Simulation summary

| formula | space group | case | functional | atomic volume [Å3/atom] | measured |
|---|---|---|---|---|---|
| NbLu3O7 | Pnma | - | MACE-MPA-0+D3(BJ) (machine-learned potential) | 12.7 | - |
| SiSn | I-4 | biaxial ε∥ = +0.8%, (001) plane | HSE | 27.0 | - |
| EuNiCd4 | Cmcm | - | PBE+U | 23.4 | - |
| LaLi2BiS4 | P2/m | - | MACE-MPA-0 (machine-learned potential) | 22.5 | - |
| CoMoZr4 | I422 | - | r²SCAN | 19.9 | - |
| Al6GaNAs6 | Cm | - | r²SCAN | 20.5 | - |
| BiAg2LiSe4 | I-4 | - | r²SCAN | 27.4 | - |
| A15 IrCr3 | - | biaxial ε∥ = -1.5%, (001) plane | PET-OMat-S (machine-learned potential) | 12.4 | unstrained IrCr3 (Pm-3n): volume = 12.71 Å³/atom (diffraction) |
| Al6Co6Ti | Immm | - | GGA-PBEsol | 12.5 | - |
| Ru4LaCaGe4 | P4/mmm | - | MACE-MPA-0 (machine-learned potential) | 19.1 | - |
| Ga4HfZr | P6/mmm | - | r²SCAN+SOC | 17.4 | - |
| GaRh | P2_13 | biaxial ε∥ = -2%, (001) plane | optPBE-vdW | 14.3 | unstrained GaRh (Pm-3m): volume = 13.55 Å³/atom (diffraction) |
| TiSiP | P4/nmm | [110] axis strained uniaxially by +1% | PET-MAD-S 1.6 (machine-learned potential) | 14.8 | - |
| Be2Cl3I | Cm | - | rev-vdW-DF2 | 25.7 | - |
| Co8Ge | I4/mmm | - | GGA-PBEsol | 10.6 | - |
| HgAgS | Ima2 | - | MACE-MPA-0+D3(BJ) (machine-learned potential) | 25.7 | - |
| BaLi4Sb2 | R-3m | - | PET-OMat-S (machine-learned potential) | 25.0 | - |
| Ti2Cr2CN3 | Cmm2 | +1% uniaxial strain along [001] | GGA-PBEsol | 9.0 | - |
| ZrVMo2N4 | P2/m | P2/m order with 22% unlike pairs | PET-OMAD-S (machine-learned potential) | 10.0 | - |
| Au2Pd3Ti | Cmmm | - | HSE | 15.7 | - |
| ZnHgMg2SeTe3 | Pmm2 | - | GGA-PBEsol | 30.6 | - |
| Zn4P2ClI | R-3m | - | PET-MAD-S 1.6 (machine-learned potential) | 19.5 | - |
| FeMnGe | Pmmn | - | GGA-PBEsol | 12.6 | - |
| InZn2Y | Cmcm | - | PET-OMAD-S (machine-learned potential) | 19.5 | - |